Computed values

Q: What does GGA-PBE give for EuPdPtAs₂ in No. 129 (under biaxial strain of +3% in the (001) plane)?
A: The calculated band gap is 0.00 eV.

Experimentally, unstrained SbO2 (Pna21) has a band gap of 3.26 eV (powder, UV-vis absorption at room temperature).
Task: estimate the HSE06@PBE result for beta-antimony dioxide in No. 15 (+0.8% uniaxial deformation along [001]).
Answer: calculated E_g^dir 3.349 eV

Task: estimate the RPBE result for a nanosheet of zinc aluminum telluride.
Answer: DOS near E_F (about ±0.2 eV) 0.196 states/eV per atom

Q: What does r2SCAN+rVV10 give for In₂AsN in No. 115?
A: The average volume per atom is 21.2 Å³ per atom.

Q: What does GGA-PBEsol give for SrHfMo₂P₆ in No. 28?
A: The DOS near E_F (about ±0.4 eV) is 0.413 states/eV per atom.

Q: What does r2SCAN meta-GGA give for Co2NiSi6 in P-3m1 (at 12 GPa)?
A: The cell parameter a is 3.691 angstrom, the c is 9.090 angstrom, the mass density is 5.344 g cm⁻³, the average nearest-neighbor distance is 2.244 angstrom, the minimum first-shell distance around Si is 2.226 angstrom and the longest Si bond length in the first coordination shell is 2.616 angstrom.

Q: What does GGA-PBE give for Li3Fe3NbO8 in R-3m (-1.5% uniaxial strain along [0001])?
A: The average volume per atom is 10.3 Å³ per atom.

Q: What does GGA-PBEsol give for GeSi₂O₆ in No. 21 (uniaxial [001] strain of +3%, laterally clamped) (remark: doubtful)?
A: The directionally averaged hole effective mass (harmonic mean) is 2.761 m_0 and the strain energy is 6.276 meV/atom.